Computed values

1. orthorhombic PtSi (Pnma): SevenNet-l3i5 (machine-learned potential) mean atomic volume 15.4 Å3/atom [measured: volume = 14.79 Å³/atom (diffraction)]
2. CSi₆Sn (Pm), (100) plane strained biaxially by -1.5%: HISS mean atomic volume 17.8 Å3/atom
3. YIrRh2C (P4/mmm): r2SCAN mean atomic volume 14.5 Å3/atom
4. BIn₂P₃ (I-4m2): LDA mean atomic volume 19.5 Å3/atom
5. CdHgS₄Zn₂ (R3m), uniaxial [11-20] strain of -3%: Stillinger-Weber (force field) mean atomic volume 22.0 Å3/atom
6. TaCu2 (I4/mmm): PET-OMat-S (machine-learned potential) mean atomic volume 14.0 Å3/atom
7. CuPtW (P4/nmm), (110) plane strained biaxially by -1%: PBEsol mean atomic volume 13.9 Å3/atom
8. Li2CdI4 (P-42m), +1.2% biaxial strain in the (001) plane: LDA mean atomic volume 33.2 Å3/atom
9. Ba2STe (P4/mmm): r²SCAN+rVV10 mean atomic volume 38.3 Å3/atom
10. NiCuAl2 (R3m): PBEsol mean atomic volume 13.0 Å3/atom
11. BInSb₂ (P-4m2), uniaxial [001] strain of -1.6%: r2SCAN mean atomic volume 25.8 Å3/atom
12. Zr3C2N (P-3m1): MACE-MPA-0 (machine-learned potential) mean atomic volume 12.8 Å3/atom